CuC4N2H4Cl2 (C2/m): theory against experiment

Volume. Experiment gives 11.75 Å³/atom (295 K, diffraction) and 11.66 Å³/atom (293 K, diffraction). Calculations give 11.19 Å³/atom with r²SCAN+rVV10, 11.53 Å³/atom with rVV10, 12.72 Å³/atom with vdW-DF, 11.4 Å³/atom with r²SCAN+D3(BJ)-ATM, 11.29 Å³/atom with r²SCAN+D3(BJ), 12.36 Å³/atom with vdW-DF2, 11.35 Å³/atom with HSE06+D3(BJ), 11.37 Å³/atom with r²SCAN+D4 and 11.68 Å³/atom with HSE06+D3.